{"compound": "CaMg₂Sb₂", "space_group": "C2/m, No. 12", "experimental value": "CaMg2Sb2 (P-3m1): volume 28.51 Å³/atom (diffraction)", "method": "LDA", "volume [Å³ per atom]": 26.7}
{"compound": "TaWRu₃", "space_group": "Cmcm, No. 63", "method": "PET-MAD-S 1.6 (machine-learned potential)", "shear modulus (Hill average) [GPa]": 47.23, "Young's modulus (Hill average) [GPa]": 132.2, "Poisson's ratio (Hill average)": 0.400, "longitudinal speed of sound in a polycrystal [km/s]": 4.418, "transverse speed of sound in a polycrystal [km/s]": 1.807, "elastic Debye temperature [K]": 245.1}
{"compound": "KPbSeI", "space_group": "R3m", "method": "rMS-RPBEl", "calculated band gap [eV]": 2.34}
{"compound": "SnHg₄Se₂Te₃", "space_group": "R3m, No. 160", "method": "PBEsol", "remark": "without LO-TO splitting", "top optical phonon [cm⁻¹]": 150}
{"compound": "Sr₂ZnO₂I₂", "space_group": "C2/m, No. 12", "method": "PBEsol", "mean electron mass [electron masses]": 0.31}
{"compound": "P₂OS₂", "space_group": "Cmc2₁, No. 36", "method": "rVV10", "hole mass (harmonic mean over directions) [m_e]": 0.797, "shear modulus (Hill average) [GPa]": 10.92, "Young's modulus (Hill average) [GPa]": 28.22, "Poisson's ratio (Hill average)": 0.292}
{"compound": "Hg₃Zn₃S₄Te₂", "space_group": "Cm, No. 8", "method": "PBEsol", "remark": "doubtful: the gap is so narrow that the bands may be crossed or inverted", "calculated band gap [eV]": 0.02}
{"compound": "KNaMg₂Ge₄O₁₀F₂", "space_group": "C2/m, No. 12", "method": "r2SCAN+rVV10", "remark": "doubtful", "hole mass (harmonic mean over directions) [m_e]": 3.164}
{"compound": "Zr5NbC2N4", "space_group": "P-6m2", "method": "r2SCAN", "density [g/cm³]": 7.178, "mean distance to the nearest neighbour [Å]": 2.271, "lattice constant a [Å]": 3.182, "lattice constant c [Å]": 16.59, "mean distance from the Nb site to its 6 nearest neighbours [Å]": 2.245}
{"compound": "rock-salt CaO", "space_group": "Fm-3m", "system": "-0.8% biaxial strain in the (111) plane", "experimental value": "unstrained CaO (Fm-3m): electronic permittivity 3.27; unstrained CaO (NaCl type, Fm-3m): refractive index 1.84 (average over various wavelengths)", "method": "PBEsol", "lowest optical phonon at the zone centre (negative if imaginary) [cm⁻¹]": 280.8, "mean electronic relative permittivity": 3.861, "long-wavelength refractive index (mean over directions)": 1.965, "birefringence (extraordinary less ordinary index)": 0.006}
{"compound": "Cd5Hg3S8", "space_group": "P3m1", "method": "Stillinger-Weber (force field)", "volume [Å³ per atom]": 25.0}
{"compound": "Ca6AlPbO2", "space_group": "Fm-3m", "method": "PBEsol", "bulk modulus [GPa]": 56}
{"compound": "SnCl₃Br", "space_group": "Pmn2₁, No. 31", "system": "P = 3 GPa", "method": "rVV10", "remark": "without LO-TO splitting", "top optical phonon [cm⁻¹]": 368}
{"compound": "MgTaN₂", "space_group": "R-3m, No. 166", "method": "HISS", "calculated band gap [eV]": 0.00}
{"compound": "Cs₂Sn₂Cl₅I", "space_group": "Amm2, No. 38", "system": "biaxial ε∥ = +2%, (001) plane", "method": "mBEEF", "energy relative to the unstrained cell [meV/atom]": 4.021, "mean in-plane stress, positive in tension [GPa]": 0.808}
{"compound": "Sc6Bi4SeS", "space_group": "C2/m", "method": "SevenNet-l3i5 (machine-learned potential)", "shear modulus (Hill average) [GPa]": 30.19, "Young's modulus (Hill average) [GPa]": 78.65, "highest zone-centre vibration of the computed cell [cm⁻¹]": 311.2, "energy of mixing from Sc3Bi2Se and Sc3Bi2S in the Immm structure [meV/atom]": -1.417, "Poisson's ratio (Hill average)": 0.302, "longitudinal speed of sound in a polycrystal [km/s]": 3.927}
{"compound": "YNiGa", "space_group": "P6₃/mmc, No. 194", "method": "PET-OMat-S (machine-learned potential)", "remark": "without LO-TO splitting", "top optical phonon [cm⁻¹]": 215}
{"compound": "In3AlSb3As", "space_group": "Cm", "system": "-1.5% uniaxial strain along [100]", "method": "LDA", "energy relative to the unstrained cell [meV/atom]": 1.510, "uniaxial stress, positive in tension [GPa]": -1.023}
{"compound": "Pt₅InP", "space_group": "P4/mmm, No. 123", "system": "at the lattice parameters of Pt₅AlP", "method": "HSE06", "density of states within about 0.2 eV of the Fermi level [states/eV per atom]": 0.112}
{"compound": "SrCO3", "space_group": "Imm2", "experimental value": "SrCO3 (Pnma): volume 12.95 Å³/atom (diffraction)", "method": "PBEsol", "volume [Å³ per atom]": 13.5}
{"compound": "BaPd₂Sn₂", "space_group": "C2/m, No. 12", "system": "uniaxial strain ε = +0.8% along [100]", "method": "r2SCAN", "lowest optical phonon at the zone centre (negative if imaginary) [cm⁻¹]": 50.86}
{"compound": "In2Ga3P4Sb", "space_group": "R3m", "system": "+1.6% biaxial strain in the (0001) plane", "method": "PBEsol", "remark": "without LO-TO splitting", "top optical phonon [cm⁻¹]": 354}
{"compound": "Pb₂ZnSe₂Te", "space_group": "P-3m1, No. 164", "method": "r2SCAN", "lowest optical phonon at the zone centre (negative if imaginary) [cm⁻¹]": -47.22}
{"compound": "3R β-CuCNS", "method": "RPA@r2SCAN", "energy of formation [eV per atom]": 0.13}